Calculations on GaAlTi4O2 (P-6m2) (1 + 1 superlattice) with DFT-HSE06 yield a D(E) averaged from about 0.4 eV below to about 0.4 eV above EF of 0.480 states/eV per atom. Calculations on Hf2Mg (R-3m) with MS-B86bl yield a D(E) averaged from about 0.4 eV below to about 0.4 eV above EF of 0.630 states/eV per atom. With DFT-PBEsol, we obtain for CuCa2LiO4 (P4/mmm) a V/N of 11.3 Å3/atom. Calculations on In2Ga2AsPSb2 (P2) (1 + 1 superlattice) with SevenNet-0 (machine-learned potential) yield a V/N of 28.9 Å3/atom. Calculations on Pd4YCaSi2P2 (P4mm) (1 + 1 superlattice) with BLYP (remark: doubtful: the k-mesh, or the interpolation on it, may be too coarse) yield a D(E) averaged from about 0.4 eV below to about 0.4 eV above EF of 0.413 states/eV per atom. With DFT-PBEsol, we obtain for NbTaMg2Ca2N6 (C2) (1 + 1 superlattice) a heat of formation of -1.21 eV per atom. With DFT-PBEsol, we obtain for MgAl2S4 (I-4) a calculated bandgap of 3.26 eV. As measured, MgAl2S4 (Pnma) has a band gap of 4.14 eV (single crystal, 300 K, optical energy gap). With DFT-r2SCAN, we obtain for Mg2Ag2AsP (P4mm) (3 + 3 superlattice) a mass per unit volume of 5.595 g/cm3, a mean nearest-neighbour distance of 2.656 angstrom, a lattice constant a of 4.009 angstrom, a c of 20.51 angstrom, a mean P–neighbor distance (9 nearest neighbors) of 2.768 angstrom and a mean As–neighbor distance (9 nearest neighbors) of 2.817 angstrom. Calculations on AlCdZnRh4Ti (P4/mmm) (1 + 1 superlattice) with DFT-PBEsol yield a D(E) averaged from about 0.4 eV below to about 0.4 eV above EF of 0.269 states/eV per atom. With DFT-r2SCAN, we obtain for Y4GePTe2 (Cmmm) a heat of formation of -1.50 eV per atom. With DFT-PBEsol, we obtain for Hg2Zn3MgTe2Se4 (Cm) (remark: doubtful: the gap is so narrow that the bands may be inverted) a directional harmonic mean hole mass ⟨1/mh*⟩⁻¹ of 0.121 m_e. Calculations on ordered Ta0.5Nb0.5B2 (P6/mmm) (1 + 1 superlattice) with DFT-HSE06 yield a calculated bandgap of 0.00 eV. Calculations on germanium disulphide (P42/nmc) with rev-vdW-DF2 yield a median of the energy distribution of optical transitions of 5.390 eV. Calculations on Mg2SiGeO6 (Amm2) (2 + 2 superlattice) with DFT (LDA) yield an average electron effective mass of 0.40 m_e. Calculations on CrHfCN (I-4m2) (1 + 1 superlattice) with DFT-PBEsol yield a mass per unit volume of 10.32 g/cm3, a mean nearest-neighbour distance of 2.118 angstrom, a lattice constant a of 4.373 angstrom, a c of 8.632 angstrom, a mean N–neighbor distance (6 nearest neighbors) of 2.177 angstrom and a mean C–neighbor distance (6 nearest neighbors) of 2.178 angstrom. With DFT-HSE06, we obtain for AlScTe3 (Pmm2) (2 + 2 superlattice) a V/N of 39.1 Å3/atom. With DFT (LDA), we obtain for Zr2TiHfS2Se6 (Pm) (1 + 1 superlattice) a V/N of 21.8 Å3/atom. Calculations on Nb2SiB (P63/mmc) with MACE-MPA-0 (machine-learned potential) yield an arithmetic mean of the Voigt and Reuss shear moduli of 72.68 GPa, an E_Hill of 185.6 GPa, an elastic stiffness constant C11 of 190.5 GPa, an elastic stiffness constant C12 of 68.88 GPa, an elastic stiffness constant C13 of 138.9 GPa and an elastic stiffness constant C33 of 259.2 GPa. With PET-OMAD-S (machine-learned potential), we obtain for VNbIn2O8 (Amm2) (1 + 1 superlattice) a θD^el of 379.1 K. Calculations on Cu5Pt5InPb (Pmm2) (2 + 2 superlattice) with DFT-PBEsol yield a D(E) averaged from about 0.4 eV below to about 0.4 eV above EF of 0.424 states/eV per atom. Calculations on LuCa2GeN (P4/mmm) with DFT-HSE06 yield a D(E) averaged from about 0.4 eV below to about 0.4 eV above EF of 0.037 states/eV per atom. Calculations on Sr2OTe (P4/nmm) with SCAN (remark: doubtful: it includes the strain energy of another functional's geometry) yield a heat of formation of -2.50 eV per atom. With DFT-r2SCAN, we obtain for ZnAuLa2SiGe (P-6m2) (1 + 1 superlattice) a D(E) averaged from about 0.4 eV below to about 0.4 eV above EF of 0.603 states/eV per atom. Calculations on PtNiLa2Ge4 (Amm2) (1 + 1 superlattice) with optB86b-vdW (remark: doubtful: it includes the strain energy of another functional's geometry) yield a heat of formation of -0.88 eV per atom. With r2SCAN+D3(BJ), we obtain for 1T-tantalum(IV) selenide a mass per unit volume of 8.508 g/cm3, a mean nearest-neighbour distance of 2.592 angstrom, a lattice constant a of 3.486 angstrom, a c of 6.285 angstrom and a mean Ta–neighbor distance (6 nearest neighbors) of 2.592 angstrom. As measured, TaSe2 (P-3m1) has a density of 8.569 g/cm³ (1T) and a = 3.48 Å (CdI2 type). With WC, we obtain for Al2Pd (Fm-3m) a heat of formation of -0.63 eV per atom. Calculations on Ir5Pd5Ta2 (P2/m) (1 + 1 superlattice) with DFT-r2SCAN yield a mean Ir–neighbor distance (12 nearest neighbors) of 2.763 angstrom and a mean Pd–neighbor distance (12 nearest neighbors) of 2.762 angstrom. With rVV10, we obtain for NbSeS (P3m1) (3 + 3 superlattice) a B0 of 49 GPa. Calculations on In4SeS (R-3m) (2 + 2 superlattice) with HISS yield a D(E) averaged from about 0.4 eV below to about 0.4 eV above EF of 0.274 states/eV per atom. Calculations on Au2Ti (I4/mmm) with SevenNet-0 (machine-learned potential) yield a V/N of 17.3 Å3/atom. In experiments on it, the volume is 16.74 Å³/atom (diffraction). With DFT-r2SCAN, we obtain for Ag2KFrTe2 (P-3m1) a heat of formation of -0.76 eV per atom. Calculations on RuNb5Si2 (P-4m2) with DFT-HSE06 yield a D(E) averaged from about 0.4 eV below to about 0.4 eV above EF of 0.365 states/eV per atom.